Crystal	Symmetry	System	Functional	Remark	Result	lab value
trigonal TaNb4CN4	P3m1	-	DFT (r2SCAN)	-	density of states within about 0.2 eV of the Fermi level 0.287 states/eV per atom	-
tetragonal ordered Hf0.5Zr1.5Pd	P4mm	P = 2 GPa	DFT-PBEsol	without LO-TO splitting	top optical phonon 229 cm-1	-
MgZn4SeS2Te2	Cm	-	DFT (r2SCAN)	-	volume 24 Å³/atom	-
hexagonal MgRuAs	P-62m	-	DFT (LDA)	-	volume 15 Å³/atom	-
tetragonal TaRu2Al	I-4m2	-	hybrid DFT (HSE06)	without LO-TO splitting	top optical phonon 325 cm-1	-
Ca4TeSeF4	Cmmm	+2% biaxial strain in the (001) plane	DFT (r2SCAN)	-	lowest optical phonon at the zone centre (negative if imaginary) 59.54 cm⁻¹	-
trigonal BaRuFeO6	P312	-	rMS-RPBEl	-	density of states within about 0.2 eV of the Fermi level 0.477 states/eV per atom; spin polarisation near the Fermi level -83.36 %; largest spin moment on one atom 1.752 μB	-
orthorhombic Ca2MgAsSb	Cmc2_1	P = 4 GPa	DFT-PBEsol	without LO-TO splitting	top optical phonon 311 cm-1	-
InB2P2Sb	P3m1	-	vdW-DF3-opt2	-	energy of formation 0.2 eV/atom	-
tetragonal B7NAs6	I-4m2	-	hybrid DFT (HSE06)	-	mean electron mass 0.34 m_e	-
hexagonal Hf3Rh3Ni2B	P-62m	-	DFT (r2SCAN)	-	density of states within about 0.4 eV of the Fermi level 0.422 states/eV per atom	-
trigonal Hf2C	P-31m	with the lattice vectors of Ta2C	WC	-	density of states within about 0.2 eV of the Fermi level 0.884 states/eV per atom	-
trigonal PdTe2	P-3m1	-2.25% strain along the [0001] axis, no transverse cell relaxation	AM05	-	density of states within about 0.2 eV of the Fermi level 0.491 states/eV per atom; mean Fermi velocity 6.942 10⁵ m/s; energy relative to the unstrained cell 3.376 meV/atom; uniaxial stress, positive in tension -1.951 GPa	-
trigonal CV2	P-3m1	-1.2% uniaxial deformation along [11-20]	hybrid DFT (HSE06)	without LO-TO splitting	top optical phonon 724 cm-1	-
rhombohedral MgCdHg3S5	R3m	-	DFT (r2SCAN)	-	volume 25 Å³/atom	-
cubic TiPdNiIn	F-43m	-	r2SCAN+rVV10	-	density of states within about 0.2 eV of the Fermi level 0.807 states/eV per atom; mean Fermi velocity 3.248 10⁵ m/s	-
hexagonal Nb4InB2P	P-6m2	-	PBEsol+DMFT	-	largest lasting moment of a d shell in the paramagnet 0.080 μB; largest instantaneous moment of a d shell 1.701 μB; mass enhancement of the quasiparticles 1.084	-
tetragonal Sr2ZnS2F2	P-4m2	-	DFT (r2SCAN)	doubtful	hole mass (harmonic mean over directions) 1.034 m_e	-
orthorhombic TlInF2	Imma	-	vdW-DF-cx	-	hole mass (harmonic mean over directions) 1.272 m_e; highest zone-centre vibration of the computed cell 249.1 cm⁻¹	-
orthorhombic ordered Mg0.75Zn0.25O	Imm2	-	RS-DDH	-	computed band gap 5.4 eV	-
cubic NiGe	P2_13	with the lattice vectors of NiSi	DFT-PBEsol	-	density of states within about 0.2 eV of the Fermi level 0.343 states/eV per atom	-
La3C	R-3m	on the lattice of Y3C	OFR2	-	density of states within about 0.2 eV of the Fermi level 1.164 states/eV per atom; mean Fermi velocity 2.817 10⁵ m/s	-
Cs2LiInCl6	P-3m1	-	DD-r2SCANH+SOC	-	computed smallest direct gap 7.171 eV	-
B2 PdCu	Pm-3m	-	HSE12s	-	computed band gap 0.0 eV	band gap 0 eV (metallic, no gap)